Simulation summary

crystal, space group, case, experiment, method, remark, result
PbSrSn₂O₆, No. 187, under an applied pressure of 1.5 GPa, -, r²SCAN, -, lattice parameter a 5.642 Å; lattice parameter c 5.418 Å; calculated density 6.985 g/cm^3; mean NN distance 2.226 Å; smallest first-neighbour distance of tin 2.075 Å; longest Sn–neighbour distance in the first coordination sphere 2.080 Å
TiTaB2, R-3m, on the lattice of TiTaC2, -, LDA (VWN), -, density of states within about 0.2 eV of the Fermi energy 0.322 states/eV per atom; average v_F 7.231 10⁵ m/s
HInO₂, No. 31, -, "optical gap 3.7 eV (at an unstated temperature, by diffuse reflectance, on a powder)", HSE06@PBE, -, calculated band-gap energy 3.58 eV
ScAlN2, P3m1, at 16 GPa, -, SevenNet-0 (machine-learned potential), -, mean atomic volume 11.0 Å³/atom
In₂GeSiO₇, No. 8, "+2.4% (001) biaxial strain, out-of-plane dimension fixed", -, HSE06@PBE, -, "calculated direct gap E_g,dir 3.806 eV"
AlSc₄InN₆, No. 12, -, -, PET-OMAD-S (machine-learned potential), -, mean atomic volume 10.9 Å³/atom
pyrochlore Y₂Hf₂O₇, -, -, -, r²SCAN, -, lattice parameter a 10.44 Å; calculated density 7.561 g/cm^3; mean NN distance 2.113 Å; smallest first-neighbour distance of oxygen 2.058 Å; longest O–neighbour distance in the first coordination sphere 2.259 Å
Cu3SbSe4, I-42m, -, volume 22.59 Å³/atom (diffraction), PET-OMAD-S (machine-learned potential), -, mean atomic volume 22.1 Å³/atom
CuAlSb4O12, P2/m, -, -, r²SCAN, -, magnetization M 0.01 Bohr magnetons per atom
NbVO₄, No. 65, -, -, CHGNet 0.3.0 (machine-learned potential), not the ground state, mean atomic volume 11.6 Å³/atom
dhcp Cu, -, -, -, GFN1-xTB (tight binding), -, lowest zone-centre optic mode frequency (negative when imaginary) 48.51 cm^-1
Ag3Ni2In, P-6m2, -, -, WC, -, density of states within about 0.2 eV of the Fermi energy 0.617 states/eV per atom